Simulation summary

With MS2, we obtain for NaBaHgBi (F-43m) (+1.5% biaxial strain in the (111) plane, other dimensions held) a computed bandgap energy of 0.69 eV.
With HSE06, we obtain for CdPb$_2$S$_3$ (I4/mmm, no. 139) (+0.5% equibiaxial strain in (110)) an out-of-plane strain ε$_⊥$ for the (110) orientation of -0.122 %.
With GLLB-SC, we obtain for TiRb$_2$BrCl$_5$ (I4mm, no. 107) (uniaxially strained by +2.25% along [110]) a computed bandgap energy of 3.39 eV.
Calculations on NbWTaC$_3$ (P3m1, no. 156) with PBEsol yield a V/N of 10.7 A^3/atom.
Calculations on AgCrTe$_4$ (P2/m, no. 10) with PBEsol yield an E$_f$ of -0.06 eV per atom.
Calculations on NiAgCu2Al6 (P3m1) with PBEsol yield a V/N of 14.9 A^3/atom.
Calculations on ordered Ba$_{0.75}$Ca$_{0.25}$O (Cmmm, no. 65) with PBEsol (remark: doubtful: two programs disagree under PBEsol) yield an E$_f$ of -2.67 eV per atom.
Calculations on zirconium trisulfide (Cmcm, no. 63) (under 3 GPa) with HSE06+D3 yield a first-shell Zr bond distance (max.) of 2.666 Å and a (V − V$_0$)/V$_0$ of -7.300 %.
With PBEsol, we obtain for Na2AlH5 (P4/mmm) (+1.2% biaxial strain in the (110) plane) a V/N of 12.2 A^3/atom.
With PET-OMat-S (machine-learned potential), we obtain for Al$_5$NAs$_2$P$_2$ (R3m, no. 160) a Voigt–Reuss–Hill shear modulus of 31.12 GPa, a Young's modulus (Voigt–Reuss–Hill average) of 82.87 GPa, a c$_{11}$ of 115.1 GPa, a c$_{12}$ of 75.24 GPa, a c$_{13}$ of 44.59 GPa and a c$_{33}$ of 181.6 GPa.
With PET-OMat-S (machine-learned potential), we obtain for PtCo (P$\bar{3}$m1, no. 164) an E$_f$ of -0.03 eV per atom. In the lab, PtCo (P4/mmm) shows a formation enthalpy of -25 kJ/mol (thermochemical compilation).
Calculations on SrNa$_4$CS (P$\bar{6}$m2, no. 187) with PBEsol yield a computed bandgap energy of 0.00 eV.
Calculations on HfInNaF$_6$ (P312, no. 149) with HSE06 (remark: doubtful) yield a harmonic average of the effective mass of holes over crystal directions of 2.010 m₀.
Calculations on LaY2ScP4 (Cmmm) with PBEsol yield an energy relative to the P2/m ordering of -33.40 meV per atom.
Calculations on MoV$_2$Si$_2$ (P4/mbm, no. 127) with r²SCAN yield a V/N of 13.4 A^3/atom.
Calculations on K2TiPoO6 (Fm-3m) with HSE06 (remark: doubtful) yield a harmonic average of the effective mass of holes over crystal directions of 1.243 m₀.
Calculations on Hg$_4$BeSe$_3$S$_2$ (Imm2, no. 44) with PET-OMat-S (machine-learned potential) yield an incompressibility of 51 GPa.
Calculations on HfGe$_2$Si$_3$N$_8$ (Cc, no. 9) with GAM yield an electron effective mass m* of 0.43 m₀.
With HSE06, we obtain for Mo4SiGe (Pmc21) a N(E) within ~0.4 eV of E$_F$ of 0.583 states/eV per atom.
Calculations on AlNb$_2$N (P6$_3$/mmc, no. 194) with HSEsol yield a N(E) within ~0.2 eV of E$_F$ of 0.197 states/eV per atom.
Calculations on Zn$_2$Cu$_2$SSe$_3$ (Cmmm, no. 65) with PET-MAD-S 1.6 (machine-learned potential) (remark: without LO-TO splitting) yield a highest phonon wavenumber at q = 0 (without LO–TO splitting) of 255 1/cm.
Calculations on C2H2N6O4 (P21/c) (at 2 GPa) with HSE06+D3(BJ) yield a computed direct band gap of 4.822 eV.
With PET-OMat-S (machine-learned potential), we obtain for Al$_4$CoSc$_2$Ge$_2$ (I4/mmm, no. 139) (-1.2% equibiaxial strain in (100)) an energy relative to the unstrained structure of 3.278 meV per atom and an average in-plane normal stress (+ tensile, − compressive) of -2.620 GPa.
Calculations on SrKSb (P4/nmm, no. 129) with TASK yield an energy at which optical absorption first reaches 10 per micrometre of 3.446 eV, a reflectance at 589 nm of 14.56 %, a real refractive index (589 nm) of 2.234, an Im(ñ) at 589 nm of 0.000, a real refractive index (193 nm) of 1.250 and an Im(ñ) at 193 nm of 1.455.